DFT results

DFT (PBEsol) gives the (11-20) surface plane of Zn3SSeTe (space group P3m1) (thickness t = 6.1 Å) an electron affinity (EA) of 3.76 eV.
DFT (PBEsol) gives CdS (space group P6_3/mmc) a V/N of 19.9 A^3/atom. When CdS (F-43m) is measured, the volume is 24.81 Å³/atom (diffraction).